AlBN2 (R3m), Ge substituting for Al, 1 in 7; r2SCAN (remark: doubtful); net spin moment of the cell 0.156 μB; largest spin moment on one atom 0.008 μB
MnFe₂Co (Imm2, no. 44); r2SCAN; density of states within about 0.2 eV of the Fermi level 0.700 states/eV per atom; mean Fermi velocity 3.350 10⁵ m/s; spin polarisation near the Fermi level -40.33 %; largest spin moment on one atom 3.102 μB
titanium trisulfide (P2₁/m, no. 11); HSE06; theoretical band gap 1.09 eV; vs observed: band gap = 1.0 eV
Sn₄As₃P (Pm3̄m, no. 221); PBE; density of states within about 0.4 eV of the Fermi level 0.341 states/eV per atom
NaKCl₂ (R3̄m, no. 166), V_K×, 28-atom host supercell; PBE; net spin moment of the cell 1 μB; largest spin moment on one atom 0.057 μB
Y2Sc3N5 (Immm), Si substituting for N (next to 4 Sc and 2 Y), 1 in 15; SevenNet-0 (machine-learned potential); substitution energy 5.58 eV
W₃MoO₁₂ (P4, no. 75), substitutional vanadium impurity at the tungsten site (site 1 of 3), substituted fraction x = 1/6; PBEsol (remark: doubtful); substitution energy 1.97 eV
Sr₂ZrTiO₆ (I4/m, no. 87); PBEsol; lattice constant a 5.610 Å; lattice constant c 8.077 Å
ScSbS3, Pb substituting for Sc in a sheet, 14.3% Pb; PBEsol (remark: doubtful); electron affinity 6.31 eV
ScInO3 (R-3), (0001) surface, 4.8 Å film; HSEsol; theoretical band gap 3.55 eV
RuNi, (101)-oriented slab, approximately 8 Å thick, {111} in cubic notation, with copper replacing the outermost nickel; PBE; mean distance to the nearest neighbour 2.477 Å; height between the outermost atoms 6.618 Å; distance from a replaced site to the nearest atom of the rest of the film 2.584 Å
SnPtS4 (C2/m), sheet, 1 layer; rev-vdW-DF2; cleavage energy 0.30 J/m2
Ag₂CuSn (P2₁/m, no. 11); LDA; density of states within about 0.2 eV of the Fermi level 0.245 states/eV per atom
TaW₂Mo₂N₅ (P6̄m2, no. 187), V_Mo×, relative to the pure elements, supercell of 40 atoms; optB86b-vdW (remark: doubtful: it includes the strain energy of another functional's geometry); formation energy -0.17 eV
Al₂BN₃ (Cmc2₁, no. 36); LDA; theoretical band gap 4.59 eV
Al₄P₂AsSb (112̄0) surface (R3m, no. 160), 4.1 Å thick film; r2SCAN+D3(BJ); ionization energy 5.88 eV
Pt₄SeS₇, 2D form; HSE06@PBE (remark: doubtful); ionization energy 6.78 eV
rock-salt lithium hydride, Pb_Li, substituted fraction x = 1/27; HSE06; theoretical widest gap near the Fermi level 2.251 eV; theoretical gap between filled and empty levels 0.000 eV
TaMoN₂ (101̄0) surface (P3̄m1, no. 164), 7.5 Å thick film; PBE; work function 4.42 eV
tantala (Pmmn, no. 59), F_O (site 2 of 3), 10% F doping; PBE; lattice constant a 3.875 Å; lattice constant b 13.11 Å; lattice constant c 3.931 Å; mean distance from the doped site to its 2 nearest neighbours 1.966 Å; change in volume per atom 0.891 %
Mg₃Zn₂CdTe₆ (P31m, no. 157); PBEsol; bulk modulus 41 GPa
AlN (F-43m), (110) surface, 6.2 Å film; PBEsol; ionization energy 5.80 eV; vs observed: AlN (P63mc): ionisation energy = 9.5 eV (air-exposed epitaxial film, unchanged after sputter and anneal, synchrotron ARUPS)
Bi₂Pd (I4/mmm, no. 139), 2D form, 1L; PBE+D3(BJ); mean distance to the nearest neighbour 2.962 Å; height between the outermost atoms 3.716 Å; lattice constant a 3.263 Å
CsCl-type SiRu (110) surface (Pm3̄m, no. 221), 6.2 Å thick film; PBE (remark: doubtful: it includes the strain energy of another functional's geometry); surface energy 1.62 J/m2